Co3Cd2B2 (Cmmm) / DFT-HSE06 / calculated bandgap 0.00 eV
D022 Ni3Mo (No. 139) / PBEsol+DMFT / calculated bandgap 0.00 eV
CsCl-type RuSi, +3.38% shear strain between [110] and [001] / GW (G0W0@PBEsol) / calculated bandgap 0.00 eV; vs observed: unstrained RuSi (P213): band gap 0.26 eV (electrical transport)
orthorhombic Au5Nb (No. 65) / DFT-HSE06 / calculated bandgap 0.00 eV